DFT results

SnNbCl7 (space group Cm) by an independent-particle absorption spectrum (r2SCAN+rVV10, shifted to HSE06's gap) -> birefringence value (Δn) at λ = 589 nm 3.353, index of refraction at 589 nm 3.71, calculated optical absorption edge minus bandgap 0.03 eV
MgBeCl4 (space group Cmcm, no. 63) by r2SCAN+rVV10 -> formation energy per atom -1.92 eV atom⁻¹
Bi2GeTe4 (space group R-3m, no. 166) by hybrid DFT (HSE06) -> calculated electronic band gap 0.90 eV; vs lab value: band gap = 0.18 eV
BaBr2F (space group C2/m) by r2SCAN+rVV10 -> volume 27.5 Å³ per atom
CrB-type SrGe by DFT (PBEsol) -> electrical resistivity of a square nanowire 8 nm wide at 300 K 37.0 uOhm cm
BaGe2As2 (space group P4_2mc, no. 105) by DFT (r2SCAN) -> mass density 5.34 g cm⁻³, decomposition energy (negative if stable) -17 meV/atom, atomization energy per atom 3.73 eV atom⁻¹; vs lab value: density = 5.37 g/cm³ (single crystal, measured density)
cubic K3AlF6 by hybrid DFT (HSE06) -> calculated electronic band gap 8.71 eV
LiScS2 (space group I4_1/amd, no. 141) by hybrid DFT (HSE06) -> calculated Eg (direct) 2.29 eV
MgAlSi (space group Pnma, no. 62) by DFT (PBE) -> net magnetization 0.00 μ_B/atom
Ga2TeSe2 (space group Cc, no. 9) by DFT (r2SCAN) -> static dielectric constant ε0 11.3
HoCoPd6 (space group Fm-3m, no. 225) by a learned potential, quasi-harmonic to first order, on a structure that the potential relaxed and DFT didn't -> coefficient of linear thermal expansion parallel to c at 300 K (machine learning force field) 12.6 10⁻⁶/K
MgPtH (space group P4/mmm, no. 123) by DFT (r2SCAN) -> r2SCAN resistivity of a square wire of width 8 nm at 300 K 8.0 uOhm cm
Cs2HfF6 (space group P-3m1), temperature: 300 by Boltzmann equation in r2SCAN -> r2SCAN BTE mode-averaged phonon linewidth normalized by frequency at 300 K 12.1 %
Cs2AgGaF6 (space group C2/m, no. 12) by r2SCAN+rVV10 -> net magnetization 0.00 μ_B/atom
Pb5Re2O12 (space group P-1) by r2SCAN+rVV10 -> formation energy per atom -1.52 eV atom⁻¹
NbS2ICl (space group Cm) by r2SCAN+rVV10 -> splitting between the top two valence bands at the VBM 0.97 eV, closest approach in energy of the next band to the lowest conduction band in the vicinity of the CBM 0.15 eV, closest approach in energy of the top valence band to the next lower band around the VBM 0.88 eV, average in-plane hole effective mass 0.39 m_e
LiBeB2N3 (space group C2) by DFT (PBE) -> mass density 1.95 g cm⁻³, decomposition energy (negative if stable) 13 meV/atom, atomization energy per atom 5.89 eV atom⁻¹
ScS (space group P6_3/mmc, no. 194) by DFT (r2SCAN) -> volume 17.8 Å³ per atom; vs lab value: ScS (Fm-3m): volume = 17.23 Å³/atom (diffraction)
Ta2Te (space group P4/nmm, no. 129) by r2SCAN+rVV10 -> volume 21.5 Å³ per atom
Na2Li2BaP2 (space group R-3m, no. 166) by r2SCAN+rVV10 -> net magnetization 0.00 μ_B/atom
KY(TeO3)2 (space group P21/c), temperature: 300 by Boltzmann equation in PET-MAD, on a structure that the potential relaxed and DFT didn't -> coherence fraction κC/κL at 300 K (MLIP, BTE) 23 %, fraction of the scattering of heat-carrying phonons arising from four-phonon (4ph) processes at 300 K in a Boltzmann transport calculation with a machine learning interatomic potential (MLIP) 12 %, phonon mean free path at which the normalized cumulative κL reaches 0.5 (BTE with an MLFF, T = 300 K) 5.5 nm
Mn3SeS2 (space group I4/mmm, no. 139) by hybrid DFT (HSE06) -> calculated Eg (direct) 2.83 eV
Cr4AlB4 (space group Immm, no. 71) by r2SCAN, from the optical spectrum -> intraband plasma energy ħω_p 2.66 eV
Na2CO3 (space group C2/c, no. 15) by r2SCAN, of the electrons alone, at long wavelengths -> optical refractive index 1.419, birefringence 0.122; vs lab value: Na2CO3 (phase not stated): refractive index = 1.535 (single listed value)
ScPtCd (space group Cmcm, no. 63) by DFT (PBEsol) -> formation energy per atom -0.82 eV atom⁻¹
CuI-V, temperature: 300, bands: hse06, doping: 19 by Boltzmann transport at a constant relaxation time (r2SCAN's bands fitted to HSE06's, with spin-orbit coupling) -> CRTA Seebeck coefficient α at 300 K for 10¹⁹ cm⁻³ electron doping -129 μV K⁻¹, electron inertial (conductivity) effective mass at 300 K for n = 10¹⁹ cm⁻³ 0.24 m_e, n-type complexity factor Nv*K* at 300 K and n = 10¹⁹ cm⁻³ 0.9, (S²σ)_max for electron doping (CRTA, τ = 10 fs, T = 300 K) 1.9 μW/(cm K²), n-type PF_max (best axis, 300 K, τ = 10 fs) 2.0 μW/(cm K²), n-type power factor anisotropy at 300 K (best-axis peak over worst-axis value at the same doping) 1.2
Hg3In2Se6 (space group C2) by optB86b-vdW -> net magnetization 0.00 μ_B/atom
Li2Tm3PS4 (space group R3m, no. 160) by hybrid DFT (HSE06) (remark: 4f levels left out) -> calculated Eg (direct) 2.56 eV
PtSbS (space group Pca2_1, no. 29) by r2SCAN, from the optical spectrum -> intraband plasma energy ħω_p 2.32 eV
Ca3Ni2Ge3 (space group Cmcm, no. 63) by DFT (r2SCAN) -> volume 19.8 Å³ per atom
LiTcO4 (space group Cmcm, no. 63) by DFT (r2SCAN) -> formation energy per atom -1.79 eV atom⁻¹
Hf4CuSi4 (space group C2/m) by r2SCAN, for the best-conducting or the mean polarisation (remark: above a zero of ε1 at 0.54 eV that is too damped to count) -> lowest plasmon energy for the most conductive or the average polarisation 18.95 eV